First-principles data

With rMS-RPBEl, we obtain for K2MnF2Cl4 in I4/mmm a volume of 27.4 Å³/atom. Measurements on unstrained LiO (P63/mmc) find a highest zone-centre phonon of 790 cm⁻¹ (powder, Raman). Calculations on hexagonal LiO ((0001)-plane biaxial strain: +0.8%) with PBEsol (remark: without LO-TO splitting) yield a highest zone-center phonon of 829 cm-1.